## delafossite CuO2Y (space group R-3m, No. 166), +1.6% biaxial strain in the (0001) plane
GLLB-SC results
calculated direct band gap: 5.323 eV

## A15 tungsten
PBEsol results
cell volume per atom: 16 Å³/atom
measured: volume = 16.42 Å³/atom (diffraction)

## ScIn2Al (space group P4/mmm)
r2SCAN results
calculated energy band gap: 0.0 eV

## Al7As3P2Sb2 (space group R3m, No. 160)
r2SCAN results
calculated energy band gap: 0.6 eV

## Ga3PtSi2Y3 (space group P-62m, No. 189)
PBEsol results
B0: 98 GPa

## CoNbPdSi2 (space group I-4m2, No. 119)
r2SCAN results
cell volume per atom: 14 Å³/atom

## MgSe2Sr (space group R-3m, No. 166), +0.5% biaxial strain in the (0001) plane
PBEsol results
strain-induced change in total energy: 0.346 meV per atom
average in-plane normal stress (+ tensile, − compressive): 0.483 GPa

## AlAsGa2N2 (space group P3m1, No. 156), on the lattice of Ga2AlN2P
PBEsol results
electronic DOS in a window of about ±0.2 eV centered on the Fermi energy: 0.167 states/eV per atom